At the GGA-PBE level, ZnHgSeTe [Pmm2] shows a minimum optical phonon frequency ω_min at the Γ point (imaginary modes negative) of 34.28 1/cm.
At the PET-OMAD-S (machine-learned potential) level, CsCl-type cesium iodide shows a Hill shear modulus of 8.13 GPa, an E_VRH of 19.92 GPa, a C11 of 25.14 GPa, a C12 of 5.59 GPa, a C44 of 7.18 GPa and an isotropic Poisson ratio (VRH) of 0.226. As measured, it has a shear modulus of 7.24 GPa (CsCl type, 298 K, Hill average of measured single-crystal constants, ultrasonic pulse), a Young's modulus of 18 GPa (cubic, 293 K, polycrystal average from single-crystal data), a C11 of 24.46 GPa (CsCl type, single crystal, 298 K, adiabatic), a C12 of 6.61 GPa (CsCl type, single crystal, 298 K), a C44 of 6.29 GPa (CsCl type, single crystal, 298 K) and a Poisson's ratio of 0.255 (298 K, adiabatic, Hill average of single-crystal elastic constants, ultrasonic).
At the GGA-PBE level, In3Al3As2Sb4 [Cm] (uniaxially strained by +0.75% along [001]) shows a volume per atom of 31.0 Å³/atom.
According to MACE-MPA-0 (machine-learned potential), Pb3HfTi2O9 [P4/mmm] has a volume per atom of 13.2 Å³/atom.
At the DFT-LDA level, Ga3AlSb4 [Fmm2] shows a volume per atom of 28.0 Å³/atom.
According to AM05, ordered AlP0.5As0.5 [R3m] has a directionally averaged hole effective mass (harmonic mean) of 0.276 m_e.
According to B3LYP, InAl5N6 [P3m1] has a calculated energy gap of 3.11 eV.
At the GGA-PBE level, Ta3CN2 [Amm2] ((001) biaxial strain, ε = -1.5%) shows a density of electronic states g(E) within roughly 0.2 eV on either side of the Fermi level of 0.216 states/eV per atom, a ΔE vs. the undeformed cell of 10.30 meV atom⁻¹ and a ⟨σ_∥⟩ (tension positive) of -9.443 GPa.
At the PBE+D3(BJ) level, InGa2AlS4 [P3m1] shows a D_calc of 3.750 g cm⁻³, a nearest-neighbor distance averaged over all atoms of 2.391 Å, an a of 3.651 Å, a unit cell dimension c of 31.41 Å and a mean distance between the sulfur site and the 3 closest atoms of 2.391 Å.
According to PET-MAD-S 1.6 (machine-learned potential), GeBiSbSe4 [I-4m2] has a volume per atom of 27.2 Å³/atom.
At the PET-OMat-S (machine-learned potential) level, high-temperature hexagonal cesium copper trichloride shows a volume per atom of 27.9 Å³/atom. In the lab, CsCuCl3 (P6122) shows a volume of 26.94 Å³/atom (diffraction).
According to GGA-PBE, CrNiSe2 [P-3m1] (uniaxially strained by +0.8% along [1-100]) has a density of electronic states g(E) within roughly 0.2 eV on either side of the Fermi level of 0.600 states/eV per atom, a spin polarization near the Fermi level of 53.48 % and a maximum site-projected spin moment of 2.770 μB.
According to GFN1-xTB (tight binding), Si7C [P-43m] has a volume per atom of 18.9 Å³/atom.
At the GGA-PBEsol level, NiAs-type molybdenum mononitride ((0001) biaxial strain, ε = +1%) shows an a of 2.858 Å, a unit cell dimension c of 5.618 Å, a D_calc of 9.191 g cm⁻³, a nearest-neighbor distance averaged over all atoms of 2.167 Å, a shortest N nearest-neighbour distance of 2.167 Å and a maximum first-shell N–neighbour separation r_max of 2.167 Å. When unstrained MoN (hexagonal) is measured, the density is 9.18 g/cm³ (theoretical (full) density).
According to revPBE, a sheet of TiSnS2Se2 has a work function φ of 5.82 eV.
According to MACE-MPA-0 (machine-learned potential), FePtB [Cm] has a B_0 of 198 GPa.
At the GGA-PBEsol level, Mn2NiO3 [P-3m1] (remark: doubtful: the cells may differ in a second way, such as a distortion that only some of them made, so their differences needn't come from the stated change) shows a magnetic moment per atom of 1.77 μB/atom.
According to MACE-MPA-0 (machine-learned potential), BaFe2P2I2 [Immm] (+1% [100] uniaxial strain, lateral dimensions fixed) (remark: doubtful: it relaxed to a cell whose proportions differ from the given one's by over 8%) has a ΔE vs. the undeformed cell of 0.605 meV atom⁻¹ and an axial stress under uniaxial loading (tensile positive) of 0.607 GPa.
According to GGA-PBE, CuAu-ordered Ga0.5Al0.5N ((110) biaxial strain, ε = -0.5%) has an a of 3.168 Å, a unit cell dimension c of 4.440 Å, a D_calc of 4.647 g cm⁻³, a nearest-neighbor distance averaged over all atoms of 1.919 Å, a shortest Ga nearest-neighbour distance of 1.965 Å and a maximum first-shell Ga–neighbour separation r_max of 1.965 Å.
According to GGA-PBEsol, RuNiGe4 [R-3m] has a density of electronic states g(E) within roughly 0.2 eV on either side of the Fermi level of 0.482 states/eV per atom.
At the PBEsol+D3(BJ) level, beta-gallium selenide shows a volume per atom of 23.2 Å³/atom. When GaSe (P63/mmc) is measured, the volume is 24.13 Å³/atom (diffraction).
At the PBE0@PBE level, ordered Mg2Sn0.5Si0.5O4 [F-43m] (biaxially strained by +3% in the (001) plane, cell otherwise fixed) shows a calculated lowest direct bandgap of 5.060 eV.
At the PET-MAD-S 1.6 (machine-learned potential) level, BiNb2Ge2Sb [P4mm] ((100) biaxial strain, ε = -0.8%) shows a volume per atom of 19.6 Å³/atom.
According to GFN1-xTB (tight binding), Al4NPAs2 [I-4] has a minimum optical phonon frequency ω_min at the Γ point (imaginary modes negative) of 83.31 1/cm.